DFT results

MnFeTe₂(101̄0) (P3̄m1), 7.2 Å film | LDA (remark: doubtful) | density of states within about 0.2 eV of the Fermi level 1.163 states/eV per atom | spin polarisation near the Fermi level -28.67 %
In6AsSb5 (P3m1) | PET-MAD-S 1.6 (machine-learned potential) | bulk modulus 45 GPa
LaBiI₆, neutral Vac_{Bi} center in a sheet, 32-atom cell | PBE | calculated widest gap near the Fermi level 1.891 eV | calculated gap between filled and empty levels 0.659 eV
Sc₂InN₃(100) (C2/m), 9.6 Å film | PBE (remark: doubtful: it includes the strain energy of another functional's geometry) | surface energy 1.9 J/m2
Si₅GeN₈ (Pm), neutral Vac_{Si} center (site 5 of 5), 28-atom cell, from the pure elements | r2SCAN (remark: doubtful: it includes the strain energy of another functional's geometry) | defect formation energy 11.8 eV
In₅GaN₄As₂ (P31m), Si_{As} center, 1 in 6 | rSCAN (remark: doubtful: the moment doesn't fit the electron count, so bands are partly filled on this k-mesh) | net spin moment of the cell 1.244 μB | largest spin moment on one atom 0.155 μB
Ge₉Si (Cm), Sb_{Ge} center (site 3 of 9), 1 in 27 | PBE+rVV10L (remark: doubtful: it includes the strain energy of another functional's geometry) | substitution energy 0.8 eV
W₃MoSi₈ (P2/m), neutral Vac_{Si} center (site 3 of 4), 24-atom cell | PBEsol | mean outward shift of the defect site's first shell of neighbours -0.027 Å | largest shift of a host atom 0.123 Å
TaNbAsP (Imm2), Ge_{As} center, 1 in 9 | PBE (remark: doubtful: it includes the strain energy of another functional's geometry) | substitution energy 1.0 eV
LiScCoH₅ (P4/nmm), neutral Vac_{H} center (3-fold site), 32-atom cell | revPBE (remark: doubtful: the moment doesn't fit the electron count, so bands are partly filled on this k-mesh) | net spin moment of the cell 0.777 μB | largest spin moment on one atom 0.273 μB
TiNbCu₂(110) (P4mm), 8.8 Å film | PBEsol | work function 4.4 eV
La₂IrAgSb₂(112̄0) (R3m), 7.1 Å film | PBEsol | electron affinity 3.4 eV
orthorhombic MoGe₂ | PBE (remark: doubtful: it includes the strain energy of another functional's geometry) | energy of formation -0.1 eV/atom
TaVO₅ (P2₁/m), sheet, 1 layer | PBE+D3(BJ) | ionization energy 8.6 eV
CdZnF4 (Cmmm), (010) surface, 14.0 Å film | PBE0@PBE | ionization energy 10.6 eV
2H-WS₂, sheet, 3 layers | HSE06@PBE | calculated band gap 1.7 eV; vs experiment: WS2 (monolayer, P63/mmc): optical gap = 1.96 eV (monolayer, 300 K, photoluminescence)
InGaPAs (P3m1), (11-20) surface, 8.1 Å film | r2SCAN (remark: doubtful: it includes the strain energy of another functional's geometry) | surface energy 0.6 J/m2
rock-salt MgS (Fm-3m), (110) surface, 9.2 Å film | PBE+D3(BJ) (remark: doubtful: it includes the strain energy of another functional's geometry) | surface energy 1.4 J/m2
VIr₃ (I4/mmm), neutral vanadium on the Ir site (site 1 of 2), 32-atom cell, Ir-rich | r2SCAN | defect formation energy 1.4 eV
SnSi₂Ge₃(010) (Imm2), 6.1 Å film, hydrogen-capped | PBE | ionization energy 4.3 eV
CuAl2-type Zr₂Ni(101), 6.1 Å film | PBE | mean distance to the nearest neighbour 2.617 Å | distance between the film's outermost nuclei 4.560 Å | shortest distance between two atoms 2.564 Å
AlGaZnO₄ (R3m), N_{O} center (next to 3 Ga), 25% N | PW91 | net spin moment of the cell 1 μB | largest spin moment on one atom 0.465 μB
Zn₅SSe₂Te₂ (Cm) | PBE | energy of formation -0.6 eV/atom
Ba₃P (P3̄1m), La_{Ba} center, 1 in 18 | BLYP | density of states within about 0.4 eV of the Fermi level 0.885 states/eV per atom
Bi₂SSeTe (R3m), sheet, 3 layers | HSE06@PBE | calculated smallest direct gap 0.508 eV
Cu3Se2 (Cm) | r2SCAN | lattice constant a 8.953 Å | lattice constant b 8.953 Å | lattice constant c 4.323 Å
Ga₄Se₃S (P3m1), Zn_{Ga} center (site 2 of 4), under +2% of biaxial strain in the (0001) plane, 6.25% Zn | PBE+D3(BJ) (remark: doubtful) | net spin moment of the cell 0.212 μB | largest spin moment on one atom 0.014 μB
Mo2S3Se (Pm), neutral Mo vacancy (next to 4 S and 2 Se), 36-atom cell, from the pure elements | PET-OMAD-S+D3(BJ) (machine-learned potential) | defect formation energy 5.7 eV
TiGeSi (Fdd2), neutral Vac_{Ge} center, 36-atom cell, from the pure elements | PBEsol | defect formation energy 2.5 eV
In₂PAs(110) (I4̄2d), 4.3 Å film | PBE | ionization energy 5.3 eV
InGa₃As₃Sb (Cm) | PBEsol | lowest optical phonon at the zone centre (negative if imaginary) 45.39 cm⁻¹
HfTiO4 (P21212), (010) surface, 10.1 Å film | HSE06 | calculated smallest direct gap 4.475 eV